Simulation summary

Calculations on AgMgRbTe2 (I-4m2) with r²SCAN yield a volume of 32.3 Å3/atom.
Calculations on ZnBeMgSe3 (P3m1) with r²SCAN yield a length of lattice vector a of 3.941 Å, a c lattice constant of 9.813 Å, a mass per unit volume of 4.223 g/cm^3, a mean NN distance of 2.365 Å, a shortest Mg nearest-neighbour distance of 2.499 Å and a longest Mg–neighbour distance in the first coordination sphere of 2.560 Å.
Calculations on Ag2CuSr3As3 (R32) (-2% (10-10) biaxial strain) with HSE12s yield a computed band gap of 0.00 eV.
With GGA-PBEsol, we obtain for Ga2In5P5As2 (R3m) (-1.5% (0001) biaxial strain) a strain energy per atom of 4.929 meV per atom and a ⟨σ∥⟩ (tension positive) of -2.181 GPa.
With r²SCAN, we obtain for Al2CO (I-42d) a computed smallest direct gap of 2.762 eV.
Calculations on In2HfTi3 (P4/mmm) with GGA-PBEsol yield a volume of 18.8 Å3/atom.
Calculations on CaSnO3 (Cmcm) (-2% uniaxial strain along [100]) with GGA-PBEsol yield a volume of 12.0 Å3/atom. As measured, unstrained CaSnO3 (Pm-3m) has a volume of 10.97 Å³/atom (diffraction).
Calculations on CsYIn2Br6 (R3) with WC yield an elastic stiffness coefficient c13 of 9.65 GPa, an elastic stiffness coefficient c33 of 12.08 GPa, an elastic stiffness coefficient c44 of 4.19 GPa, a νH of 0.424, an aggregate compressional wave velocity VP of 1.967 km/s and a transverse acoustic velocity vT in polycrystalline form of 0.716 km/s.
Calculations on GaNiRuMn (I-4m2) with SCAN+rVV10 yield a near-Fermi-level density of states (DOS, window half-width ≈ 0.4 eV) of 0.486 states/eV per atom, a spin polarization P close to the Fermi level of 70.45 % and a largest single-site spin moment (m_max) of 3.492 μB.
With PET-MAD-S 1.6+D3(BJ) (machine-learned potential), we obtain for GaBr2I (P-1) (at p = 2 GPa) a frequency of the lowest Γ-point optical mode (negative values denote imaginary frequencies) of 39.30 cm^-1.
With r²SCAN, we obtain for Al4Se5S (P1) a computed band gap of 2.55 eV.
With RS-DDH, we obtain for NaHSe (Ama2) a computed smallest direct gap of 4.990 eV.
Calculations on CaAl2La (Fm-3m) with HSE yield a near-Fermi-level density of states (DOS, window half-width ≈ 0.2 eV) of 0.555 states/eV per atom, an average Fermi velocity of 5.887 10⁵ m/s, a G_Hill of 32.59 GPa, a VRH-averaged elastic modulus E of 79.14 GPa, an elastic stiffness coefficient c11 of 66.16 GPa and an elastic stiffness coefficient c12 of 36.14 GPa.
With PET-MAD-S 1.6 (machine-learned potential), we obtain for Ga4HgP4S (R3m) an elastic stiffness coefficient c44 of 37.22 GPa, a νH of 0.259, an aggregate compressional wave velocity VP of 5.109 km/s, a transverse acoustic velocity vT in polycrystalline form of 2.915 km/s and a θD^el of 348.8 K.
With vdW-DF-cx, we obtain for GaAg2SrGe (I4mm) a computed band gap of 0.00 eV.
Calculations on Ru4Ca2Sr2SiGe3 (I4mm) with GGA-PBEsol yield a bulk elastic modulus of 58 GPa.
With HSE, we obtain for InNaS2 (P-3m1) an electron band mass of 0.21 m₀.
With HSE, we obtain for AlKSbH (R3m) (+1% (0001) biaxial strain) a computed smallest direct gap of 2.532 eV.
With PET-MAD-S 1.6+D3(BJ) (machine-learned potential), we obtain for Ga6In2Se7S (P3m1) (+1% (0001) biaxial strain, out-of-plane dimension fixed) a strain energy per atom of 1.807 meV per atom and a ⟨σ∥⟩ (tension positive) of 1.122 GPa.
With SevenNet-0 (machine-learned potential), we obtain for NaKCsH2F (I4mm) a volume of 24.0 Å3/atom.
Calculations on SnLa2CaO (P4/mmm) with optB88-vdW (remark: doubtful: it includes the strain energy of another functional's geometry) yield an E_form of -1.61 eV/atom.
With HSE, we obtain for WRb3S4 (I-43m) an E_form of -0.98 eV/atom.
Calculations on La2SbTe (R-3m) with GGA-PBEsol yield a volume of 33.2 Å3/atom.
Calculations on VCl2 (C2/m) with HSE06+D3(BJ) yield a volume of 20.6 Å3/atom.
With EAM (force field), we obtain for CoCuAg8 (Cmmm) (remark: not the ground state) a frequency of the lowest Γ-point optical mode (negative values denote imaginary frequencies) of 70.58 cm^-1.
Calculations on CdLi2GeS3Se (Cm) with SevenNet-0 (machine-learned potential) yield a G_Hill of 13.77 GPa, a VRH-averaged elastic modulus E of 36.02 GPa, a νH of 0.308, an aggregate compressional wave velocity VP of 3.801 km/s, a transverse acoustic velocity vT in polycrystalline form of 2.002 km/s and a θD^el of 235.7 K.
Calculations on GaAu2Ti (Fm-3m) with GGA-PBEsol (remark: without LO-TO splitting) yield a highest optical phonon frequency at Γ of 163 cm^-1.
With HISS, we obtain for AgSrSi (P63/mmc) a computed band gap of 0.00 eV.
With SevenNet-l3i5 (machine-learned potential), we obtain for Cd8S2Te3Se3 (P1) an E_form of -0.56 eV/atom.
Calculations on AlInCu2Ni2Ti2 (P-4m2) with rVV10 yield a volume of 14.2 Å3/atom.
Calculations on SnAg7 (Fm-3m) (+0.5% (111) biaxial strain) with GGA-PBEsol yield a volume of 17.5 Å3/atom.
With r²SCAN, we obtain for Cd2Au4YLa5 (I4mm) (keeping the La5YAu4Zn2 lattice) (remark: without LO-TO splitting) a highest optical phonon frequency at Γ of 144 cm^-1.